DFT results

- Sc2CuGa8 [P4/mmm]: r²SCAN bulk modulus 85 GPa
- Cu<sub>2</sub>HfIn [Fm-3m]: r²SCAN bulk modulus 137 GPa
- HfGeTe [P4/nmm]: r²SCAN bulk modulus 40 GPa
- La<sub>3</sub>Ir<sub>2</sub>PtZn<sub>3</sub> [P-62m]: r²SCAN bulk modulus 95 GPa
- Ti3Re3Si2B [P-62m], no spin: r²SCAN bulk modulus 246 GPa
- CsLiO [P2<sub>1</sub>/m]: r2SCAN+rVV10 bulk modulus 32 GPa
- α-Na<sub>3</sub>PS<sub>4</sub>: r2SCAN+rVV10 bulk modulus 29 GPa
- NiO [Fm-3m]: GGA-PBE bulk modulus 194 GPa; vs expt.: bulk modulus = 192 GPa (low-pressure distorted rock salt, powder, 295 K, synchrotron XRD in diamond anvil cell)
- K<sub>2</sub>SO<sub>4</sub> [P-3m1]: r2SCAN+rVV10 bulk modulus 35 GPa
- Ta2ReTc [Fm-3m]: GGA-PBEsol bulk modulus 291 GPa
- CaYTl [P6<sub>3</sub>/mmc]: r²SCAN bulk modulus 46 GPa
- tetragonal ZrO<sub>2</sub>: GGA-PBE bulk modulus 165 GPa; vs expt.: ZrO2 (P21/c): bulk modulus = 187 GPa (single crystal, average of single-crystal elastic constants from Brillouin scattering)
- TiFe<sub>2</sub>P<sub>2</sub> [I4/mmm]: r²SCAN bulk modulus 223 GPa
- NaY(CO<sub>3</sub>)<sub>2</sub> [R-3]: r²SCAN bulk modulus 53 GPa
- EuCoIrAs2 [I-4m2]: r²SCAN bulk modulus 76 GPa
- TaB2 [P63/mmc]: r²SCAN bulk modulus 295 GPa; vs expt.: TaB2 (AlB2-type hexagonal, P6/mmm): bulk modulus = 336.3 GPa (powder, equation of state from high-pressure X-ray diffraction)
- Sc<sub>2</sub>IrGa<sub>8</sub> [P4/mmm], without spin polarization: r²SCAN bulk modulus 96 GPa
- HoCrTeO<sub>6</sub> [P-31c]: r2SCAN+U bulk modulus 168 GPa
- KLaTa<sub>2</sub>O<sub>7</sub> [Amm2]: r²SCAN bulk modulus 82 GPa
- rock-salt ScN [Fm-3m], no spin: r²SCAN bulk modulus 213 GPa; vs expt.: ScN (Fm-3m): bulk modulus = 221 GPa (powder, synchrotron XRD in a diamond anvil cell to 53.9 GPa)
- szomolnokite (FeSO<sub>4</sub>·H<sub>2</sub>O): r2SCAN+U bulk modulus 52 GPa; vs expt.: bulk modulus = 45.2 GPa (high-pressure XRD)
- CaRu<sub>2</sub>Os<sub>2</sub>B<sub>4</sub> [P-4]: GGA-PBE bulk modulus 227 GPa
- PbU<sub>2</sub>O<sub>4</sub>Cl<sub>4</sub> [P2<sub>1</sub>/m]: r2SCAN+rVV10 bulk modulus 46 GPa
- GdTa<sub>2</sub>Ge [Cmcm]: r²SCAN bulk modulus 122 GPa